Calculated properties

crystal  symmetry  system  functional  calculated lowest direct band-gap energy E_dir [eV]  experimental value
AgNa7O4  R-3m, #166  -  DFT-PBEsol  1.096  -
Ge3SSeTe  P3m1, #156  biaxially strained by -1.5% in the (11-20) plane  HSE06@PBE  0.817  -
Zn2SnGeO6  R3  +1% biaxial strain in the (0001) plane  HSE06@PBE  3.390  -
La2LuAlO6  R-3  -  hybrid DFT (HSE06)  6.416  -
rutile GeO2  -  uniaxial [100] strain of +0.8%  DFT-PBE  1.230  unstrained GeO2 (rutile, P42/mnm): band gap 4.68 eV (10 K, optical absorption)
CaCd2ZnO4  Amm2, #38  -  PBE0@PBE  2.636  -
In2AlBN4  P3m1, #156  P = 8 GPa  DFT-PBEsol  0.715  -
SrAl2HfO6  P4/mmm, #123  -  DFT-PBEsol  2.731  -
Na3SbO3  I-43m  at 9 GPa  HSE06@PBE  4.100  -
jadeite (NaAlSi2O6)  -  biaxially strained by -1.5% in the (001) plane  HSE06@PBE  7.661  -
SrSnF4  R-3m, #166  -  MS2  3.956  -
Y2Cl3Br3  Pm, #6  keeping the La2Cl3Br3 lattice  hybrid DFT (HSE06)  4.847  -
HfZrGeSiO8  I-4, #82  biaxially strained by +0.8% in the (001) plane  HSE06@PBE  6.150  -
LuInGa2O6  P-3m1, #164  -  hybrid DFT (HSE06)  3.791  -
Sr2AlNbO6  P4/mmm, #123  -  HSE06@PBE  3.087  -
InScN2  P-4m2, #115  biaxially strained by -0.5% in the (001) plane  PBE0  3.693  -
ZrSiO4  Cmmm, #65  -  rev-vdW-DF2  1.478  -
10H-SiC  P3m1  -  HSE06@PBE  4.170  SiC (3C, F-43m): smallest direct gap 5.8 eV (X5v-X1c critical point transition, assigned with band calculation, reflectivity)
InAlPAs  P-4m2, #115  -  r²SCAN+SOC  1.242  -
Zr3TiSe8  Pmm2, #25  -  HSEsol  1.010  -
Ti2SiGeO8  Immm  -  hybrid DFT (HSE06)  2.801  -
O3-NaRhO2  -  (0001) in-plane biaxial strain of +3%, no out-of-plane cell relaxation  DFT-PBEsol  1.331  unstrained NaRhO2 (R-3m): band gap 1.8 eV (298 K, UV-vis diffuse reflectance)
GaAlBN3  P3m1, #156  -  PBEsol0  5.278  -
CdCl2  R-3m, #166  -  HSEsol  4.870  band gap 6.4 eV (single crystal, near-normal-incidence reflectance)